Al₂Bi₃Te₃Br₉ [Cm, no. 8], orbitals: Al Bi Br Te by r2SCAN+D4 => calculated excess of a free layer's least direct gap over its band gap 0.28 eV, depth of a free layer's highest filled level below the vacuum's 6.12 eV, step in the vacuum level across a free layer 3.11 eV, calculated excess of a free layer's band gap over the crystal's -1.18 eV, net moment of a free layer 0 μB per nm²
GdIr2Si2 [P4/nmm] by DFT-r2SCAN => largest atomic moment 7.09 μB, magnetisation 0.00 T, size of the spin polarisation at Fermi level 0.0 %, lead of parallel spins over the best other order -7 meV per magnetic atom
tetradymite-type Hf2PTe2 [R-3m] by r2SCAN+rVV10 => exfoliation energy 22.0 meV/Å², depth of a free layer's highest filled level below the vacuum's 5.02 eV, net moment of a free layer 0 μB per nm², calculated excess of a free layer's band gap over the crystal's 0.00 eV, step in the vacuum level across a free layer 0.00 eV
hexagonal GeO₂, compare: structure by RPBE => volume in RPBE 15.13 Å³ per atom, formation energy in RPBE -1.467 eV per atom [experimental value: volume = 13.54 Å³/atom (298 K, diffraction), formation enthalpy = -551 kJ/mol (hexagonal, 298 K)]